DFT results

| crystal | symmetry | system | method | remark | result | expt. |
|---|---|---|---|---|---|---|
| Si11As4(201) slab | C2/m | - | r2SCAN meta-GGA | - | specific surface energy 0.9 J m⁻² | - |
| Sr2La3Sb3O14 | R-3m | no spin | r2SCAN meta-GGA | - | atomic volume 14 A^3/atom | - |
| In5As3Se3 | Pmm2 | - | r2SCAN+rVV10 | - | mean free path above which phonons carry half of the heat at 300 K (Boltzmann transport, r²SCAN) 36.7 nm; isotopically pure average lattice thermal conductivity at 300 K (r2SCAN, BTE) 3.28 W m⁻¹ K⁻¹; Γ_4ph/Γ_total of heat-carrying phonons at 300 K (r2SCAN, BTE) 32.6 % | - |
| Au3Cd2In | P-3m1 | start: r²SCAN | G0W0 from r2SCAN | - | inelastic lifetime τ of 2 eV electrons in the G0W0 approximation 17.4 fs; electron inelastic mean free path λ at 2 eV in the G0W0 approximation 22.9 nm; quasihole lifetime at 2 eV from one-shot GW 16.9 fs; hole IMFP at 2 eV (G0W0) 21.1 nm; electron inelastic mean free path λ at 5 eV in the G0W0 approximation 4.8 nm | - |
| YMnNbO6 | Cm | - | HSE06 hybrid DFT | - | calculated band gap Eg 2.7 eV | - |
| LiUF6 | R-3 | - | r2SCAN+U | the magnetic order is undecided | largest local moment 0.88 μB; volume magnetization μ0M 0.10 T; min(E_non-FM) − EFM 0.0 meV per magnetic atom | - |
| Nb5TcNi2B6(001) slab | Cm | no spin | DFT (PBEsol) | - | specific surface energy 3.4 J m⁻² | - |
| Tl4GaSi3Te9 | R-3m | - | r2SCAN+rVV10 | - | formation energy -0.2 eV per atom | - |
| CaHfH4 | I4_1/amd | - | r2SCAN meta-GGA | - | shear modulus G 57 GPa; tensile modulus 142 GPa | - |
| PdRe2O8 | Fddd | - | HSE06 hybrid DFT | - | calculated smallest direct gap 3.10 eV | - |
| TaO(AsO4) | C2 | - | r2SCAN meta-GGA | without LO-TO splitting | maximum zone-center phonon frequency (no LO-TO splitting) 1010 1/cm | - |
| MgGa2GeN4(010) slab | Pmn2_1 | - | r2SCAN meta-GGA | - | specific surface energy 1.8 J m⁻² | - |
| Ag3SbO4 | Pmn2_1 | - | HSE06 hybrid DFT | - | atomic volume 17 A^3/atom | - |
| Li4Zn5In2SnN8 | P-42m | bands: hse06, direction: fastest, kelvin: 300, field: 300, length: 50 | ensemble Monte Carlo (on r2SCAN's valleys corrected by HSE06) | - | maximum of the electron velocity–field curve 3.36 10⁷ cm/s; E-field to attain 90% of max. electron velocity 51 kV/cm; transient electron drift velocity averaged over the initial 50 nm at 300 kV/cm 4.81 10⁷ cm/s; Monte Carlo electron mobility along the field 2600 cm² V⁻¹ s⁻¹ | - |
| Sc3S4 | C2/m | - | r2SCAN+rVV10 | - | atomic volume 20 A^3/atom | - |
| Ga2Te5 | P4/nnc | - | r2SCAN+rVV10 | - | calculated band gap Eg 0.6 eV | Ga2Te5 (I4/m): smallest direct gap 1.36 eV (film, optical absorption corrected for scattering) |
| Mo3N2 | R-3m | spin-orbit: if heavy | r2SCAN meta-GGA | - | electrical resistivity due to phonon scattering at 300 K in the direction of highest conductivity (r²SCAN plus any spin-orbit coupling correction) 30.05 μΩ·cm; ratio of worst-direction to best-direction resistivity in r2SCAN, after any SOC correction 1.45; ρph(77 K) from Ziman's formula (r2SCAN, with any SOC correction) 4.98 μΩ·cm; phonon-limited TCR at 300 K (r2SCAN, including any SOC correction) 0.385 % per K; electron Drude lifetime τD at T = 300 K from r2SCAN, with spin–orbit correction if any 4.4 fs; Drude plasma energy at the r2SCAN level, with any correction for the spin-orbit interaction 5.75 eV | - |
| Cu6Be6Zn(110) slab | I4/mmm | - | r2SCAN meta-GGA | - | vacuum work function 5.0 eV | - |
| ZnGeTeO6 | P321 | - | DD-r2SCANH with spin-orbit coupling | - | minimum direct energy gap less the fundamental gap with the dielectric-dependent hybrid DD-r²SCANH 0.00 eV | - |
| GaSn2VO6 | R3 | - | r2SCAN meta-GGA | - | compression modulus 151 GPa | - |
| NiNb4Te4 | Pbam | - | r2SCAN+rVV10 | - | formation energy -0.5 eV per atom | - |
| Li2TaNbRh2In2 | I-42d | - | HSEsol | - | calculated band gap Eg 1.3 eV | - |
| Sc6AlB8O3(01-16) slab | P-3m1 | - | r2SCAN meta-GGA | - | vacuum work function 3.2 eV | - |
| La4O4S3 | Amm2 | temperature: 300 | Boltzmann equation in PET-MAD, on a structure that the potential relaxed and DFT didn't | - | κC/(κP + κC) at 300 K (phonon BTE, ML potential) 3.80 %; Γ_4ph/Γ_total of heat-carrying modes (300 K, BTE, ML potential) 6.6 %; MFP below which phonons contribute 50% of κ_lat at 300 K (ML potential, BTE) 32.6 nm | - |
| K4MgBi2 | R-3m | (0001) surface | r2SCAN meta-GGA | - | specific surface energy 0.1 J m⁻² | - |
| Ag2HgSiTe2Se2 | C2 | - | HSE06 hybrid DFT | - | calculated band gap Eg 1.0 eV | - |
| TlBiTe2 | R-3m | temperature: 300 | Boltzmann equation in PET-MAD, on a structure that the potential relaxed and DFT didn't | - | average κL at 300 K (MLIP, BTE) 0.98 W m⁻¹ K⁻¹; largest principal value of the lattice thermal conductivity tensor at 300 K (machine learning interatomic potential, phonon BTE) 1.03 W m⁻¹ K⁻¹; MLIP-BTE phonon thermal conductivity at 300 K, minimised over all directions 0.89 W m⁻¹ K⁻¹; κph anisotropy ratio (max/min, 300 K, MLFF + BTE) 1.16; direction-averaged LTC in the isotopically pure limit at 300 K (MLP-based phonon BTE) 0.98 W m⁻¹ K⁻¹; mean frequency-normalised phonon linewidth at 300 K from MLIP-based Boltzmann transport 5.44 % | - |
| Zr3Ni3InGeBi | Cm | temperature: 300 | Boltzmann equation in PET-MAD, on a structure that the potential relaxed and DFT didn't | - | average κL at 300 K (MLIP, BTE) 6.64 W m⁻¹ K⁻¹; largest principal value of the lattice thermal conductivity tensor at 300 K (machine learning interatomic potential, phonon BTE) 7.64 W m⁻¹ K⁻¹; MLIP-BTE phonon thermal conductivity at 300 K, minimised over all directions 6.10 W m⁻¹ K⁻¹; κph anisotropy ratio (max/min, 300 K, MLFF + BTE) 1.25; direction-averaged LTC in the isotopically pure limit at 300 K (MLP-based phonon BTE) 6.74 W m⁻¹ K⁻¹; mean frequency-normalised phonon linewidth at 300 K from MLIP-based Boltzmann transport 0.91 % | - |
| LaScNi2Bi2 | P-4m2 | - | r2SCAN meta-GGA | - | ρ_calc 8.75 g/cm3; energy above the convex hull of competing phases 127 meV/atom; atomization energy per atom 4.30 eV per atom | - |
| Ag2HgSiTe4 | I-4 | temperature: 300, bands: hse06, carriers: electrons, doping: 19 | phonons at Γ and the response to a field (r2SCAN) | - | static dielectric constant εs (AMSET input) 15.5; effective PO phonon energy ħω_PO 10 meV | - |
| AgCl | P4/nmm | - | r2SCAN+rVV10, without spin-orbit coupling, over all directions | - | average electron effective mass 0.28 mₑ | AgCl (Fm-3m): electron mass 0.43 m_e (polaron mass, cyclotron resonance) |
| SrLa7Ni4Se8S8 | Cm | - | DFT (PBEsol) | - | formation energy -1.6 eV per atom | - |